Calculated properties

Within HSE06, CaSbS2Br [Pnma] is found to have a calculated band gap of 2.39 eV.
Within r2SCAN, an Y3BiO6(21-31) slab [R-3] is found to have a surface energy of 0.98 J/m2.
Within r2SCAN, AlSbO4 [I41md] is found to have a shear modulus of 131 GPa and a Young's modulus of 328 GPa.
Within r2SCAN, MgHf2N3 [Pnma] is found to have an elongation of the equilibrium shape of 1, a flatness of the equilibrium shape of 1.02, a mean surface energy of the equilibrium shape of 1.55 J/m², a formation energy of a 5 nm particle of -1.614 eV per atom and a sphericity of the equilibrium shape of 0.82.
Within r2SCAN, B1 yttrium nitride (spin polarisation off) is found to have an energy of formation of -1.96 eV/atom. As measured, YN (fcc, Fm-3m) has a formation enthalpy of -71.5 kcal/mol (298 K).
SrPdCu [Pnma] was studied in r2SCAN, where its bulk modulus equals 61 GPa.
Within G0W0 from r²SCAN (with r²SCAN's spin-orbit coupling added), Cs2SiS3 [C2/m] is found to have a calculated least direct gap by G0W0 with spin-orbit coupling of 5.29 eV and a calculated excess of the least direct gap over the band gap by G0W0 with spin-orbit coupling of 0.03 eV.
Within r²SCAN+U+rVV10, the (0001) surface of Mo2O3 [R-3c] is found to have a surface energy of 1.77 J/m2.
Within r2SCAN, Mn5Ge [Cmmm] is found to have a shear modulus of 51 GPa and a Young's modulus of 123 GPa.
Zr4N5 [C2/m] (face: (3 1 -2), rich: N) was studied in r2SCAN, where its surface energy of the lowest termination of (31−2) at the N-rich limit equals 1.36 J/m² and its work function of the lowest termination of (31−2) at the N-rich limit equals 2.51 eV.
Within r²SCAN+rVV10, CsNdTe2 [R-3m] is found to have a volume of 41.3 Å³/atom. In experiments on it, the volume is 40.78 Å³/atom (diffraction).
Within r²SCAN+U, at the ground state's structure, Y(CO3)F (yttrium fluorocarbonate) [P-62c] is found to have an estimated depth of Ce³⁺'s 5d level below the conduction band of 0.33 eV.
ordered CuGaTe0.5S1.5 [C2] was studied in HSE06, where its calculated band gap equals 1.81 eV.
Y3N2 [C2/m] was studied in r²SCAN+rVV10, where its net moment equals 0.00 μB/atom.
Within HSE06, Cd8Te7S [F-43m] is found to have a complexity factor of the holes in HSE06 of 1.9, a hole mass in HSE06, in the lightest direction of 0.54 mₑ, a hole mass in HSE06, in the heaviest direction of 0.54 mₑ, a least vertical distance from the holes' band to the next, near its edge, in HSE06 of 0.00 eV, an assured complexity factor of the holes in HSE06 of 1.9 and an assured density-of-states mass of the holes in HSE06 of 0.83 mₑ.
Within r2SCAN, MoB [I41/amd] is found to have a net moment of 0.00 μB/atom.
TiOF (titanium(III) oxyfluoride) [P2_1/c] was studied in r2SCAN, where its bulk modulus equals 150 GPa.
Within r²SCAN+rVV10, a LiGaPo2(110) slab [I-42d] is found to have a semilocal electron affinity of 4.05 eV and a semilocal ionisation energy of 5.16 eV.
Ce5Zr3O16 [C222] was studied in r2SCAN, where its shear modulus equals 52 GPa and its Young's modulus equals 140 GPa.
Within r2SCAN, the neutral Ba vacancy (VBa) in Ba2Y2O5 [Ima2] is found to have a change of the net moment by a vacancy of 2 μB.
PdHf6Mo11O48 [Cm] was studied in r²SCAN+rVV10, where its bulk modulus equals 38 GPa.
Al2CS [P-3m1] was studied in the study of doping limits (r²SCAN+rVV10, against HSE06's band edges), where its p-type doping limit above the valence-band top equals 0.62 eV and its n-type doping limit below the conduction-band bottom equals 0.31 eV.
Within the Wannier-Mott model (on r²SCAN's masses and permittivity), BeGeAsP [Cc] is found to have a binding energy of the exciton by the Wannier-Mott model of 0.024 eV and a radius of the exciton by the Wannier-Mott model of 28.9 Å.
epsilon-Cu3Sn [Pmmn] was studied in r2SCAN, where its mean energy of a set of vacancies equals 0.45 eV.
Within DD-r²SCANH with spin-orbit coupling, SrAl2O4 [P21] is found to have an excess of the least direct gap over the band gap by DD-r2SCANH of 0.08 eV.
An interstitial H atom (H_{i}) in Ti(CO3)2 (titanium(IV) carbonate) [R-3] was studied in r²SCAN+rVV10, against HSE06's band edges, where its defect's donor level, below the conduction-band bottom equals 0.74 eV, its defect's deepest level, from the nearer band edge equals 0.74 eV and its formation energy of interstitial H⁺ at the valence-band top equals -2.47 eV.
Within r2SCAN, Rh7Sb [Fm-3m] is found to have an energy of formation of -0.12 eV/atom.
Within HSE06, Sr2Cu2ZrSe5 [C2/m] is found to have a calculated least direct gap of 0.83 eV and a calculated band gap with spin-orbit coupling of 0.50 eV.
Y2Ge2O7 (yttrium pyrogermanate) [P-1] was studied in HSE06, where its calculated least direct gap equals 5.75 eV.
Within HSE06, IrP3O9 [P-1] is found to have an energy of formation of -1.91 eV/atom.
Within r2SCAN, Sr4MgFe3O12 [Im-3m] is found to have a density of 5.42 g/cm³, an energy above competing phases of -14 meV/atom, a cohesive energy of 5.19 eV/atom and a states at Fermi level of 0.17 per eV per atom.
Within r2SCAN, a tetragonal pentatantalum trisilicide(112) slab is found to have a surface energy of 2.55 J/m2.